* Al$_{4}$CO$_{4}$ (#36), niobium substituting for aluminum (site 3 of 3), doped with 12.5% niobium: TM (remark: doubtful: differences from other cells or methods may come from unequal k-meshes, smearings or other settings) maximum spin magnetic moment on a single atom 1.222 μ_B
* PdCu intermetallic (#166): MEAM (force field) average volume per atom 13.0 Å³ per atom [observed: PdCu (Pm-3m): volume = 13.34 Å³/atom (diffraction)]
* Zn$_{5}$CdSSe$_{5}$ (#8), neutral missing zinc atom (site 4 of 5), 36-atom simulation cell, with respect to the elemental phases: DFT (LDA) (remark: doubtful: it includes the strain energy of another functional's geometry) formation enthalpy 3.45 eV
* KBaSb (F-43m): PET-MAD-S 1.6 (machine-learned potential) Hill shear modulus 11.12 GPa, isotropic Young's modulus in the Voigt–Reuss–Hill (VRH) scheme 28.11 GPa, elastic stiffness constant C$_{11}$ 38.87 GPa, elastic stiffness constant C$_{12}$ 10.37 GPa, elastic stiffness constant C$_{44}$ 9.41 GPa, polycrystalline Poisson's ratio ν (Hill average) 0.264
* Zn6STe5 (Pm), neutral Zn interstitial, 24-atom cell, from the pure elements: DFT-PBEsol formation enthalpy 2.11 eV
* NbNi2Te2Se (P21/m), sheet, 2 layers: SCAN+rVV10 density of states within about 0.2 eV of the Fermi energy 0.417 states/eV per atom
* FrRbMnF5 (Pmmm), Cl substituting for F (5-fold site), 1 in 20: DFT-PBEsol M$_{tot}$ per cell 0.000 μ_B, maximum spin magnetic moment on a single atom 3.274 μ_B
* tetradymite-type Sb$_{2}$SeTe$_{2}$: r2SCAN+D3(BJ) computed width of the largest electronic gap close to E$_{F}$ 0.217 eV, computed HOMO-LUMO energy gap ΔE$_{HL}$ 0.217 eV [observed: band gap = 0.34 eV (296 K, optical transmission)]
* RhPtAl2 (P4/mmm): SCAN computed E$_{g}$ 0.00 eV
* elpasolite CrNaRb$_{2}$F$_{6}$(110), 8.9 Å thick: DFT-HSE06 net magnetization 0.30 μB per atom
* Mg$_{3}$Zr$_{2}$Ga$_{3}$ intermetallic (#47), lithium substituting for magnesium (site 1 of 3), 1 out of 12: DFT-HSE06 density of states within about 0.4 eV of the Fermi energy 0.283 states/eV per atom
* Sc2Ru3Al (Cmmm), (100) surface, 10.8 Å film: rev-vdW-DF2 density of states within about 0.2 eV of the Fermi energy 0.957 states/eV per atom
* HgMoIr$_{2}$ intermetallic (#123): DFT-r2SCAN density of states within about 0.4 eV of the Fermi energy 0.567 states/eV per atom, Hill shear modulus 89.91 GPa, isotropic Young's modulus in the Voigt–Reuss–Hill (VRH) scheme 238.1 GPa, elastic stiffness constant C$_{11}$ 438.6 GPa, elastic stiffness constant C$_{12}$ 114.6 GPa, elastic stiffness constant C$_{13}$ 158.3 GPa
* Pt$_{3}$Sn$_{2}$ intermetallic (#62): DFT-HSE06 computed E$_{g}$ 0.00 eV
* Sc$_{2}$NiAg intermetallic (#123), neutral missing scandium atom, 32 atoms/cell: DFT-PBEsol density of states within about 0.4 eV of the Fermi energy 0.736 states/eV per atom
* FePd4 (I4/m): MEAM (force field) bulk modulus K 177 GPa
* LaCo intermetallic (#166), gold substituting for cobalt, 1 out of 14: MS-PBEl (remark: doubtful: it includes the strain energy of another functional's geometry) substitutional energy -0.97 eV
* Mo$_{2}$TiS$_{5}$Se, freestanding sheet: DFT-HSE06 computed width of the largest electronic gap close to E$_{F}$ 1.014 eV
* SnGa$_{2}$NiAg$_{2}$La$_{3}$ (#38): SevenNet-l3i5 (machine-learned potential) bulk modulus K 53 GPa
* NiAu$_{4}$Cu$_{2}$ intermetallic (#139), neutral missing nickel atom, 28 atoms/cell: OFR2 (remark: doubtful: the average over energy may be far from the value at the Fermi level itself, and can even change the other way) density of states within about 0.4 eV of the Fermi energy 0.429 states/eV per atom
* Te$_{2}$Se (#160), freestanding sheet, 1 monolayer: vdW-DF-C09 hole effective mass m$_{h}$* harmonically averaged over directions 0.731 m0
* SnGe$_{4}$Se$_{4}$Te(11$\bar{2}$0) (#160), 8.0 Å thick: DFT-r2SCAN conduction band minimum below the vacuum level 4.05 eV
* tetragonal BaSrAgSbO6 (I-4, No. 82): TM (remark: doubtful) conduction-band effective mass 1.86 m0
* WPt$_{14}$Pd intermetallic (#123), neutral missing platinum atom (site 4 of 5), 32-atom simulation cell, with respect to the elemental phases: PET-OMat-S (machine-learned potential) formation enthalpy 1.04 eV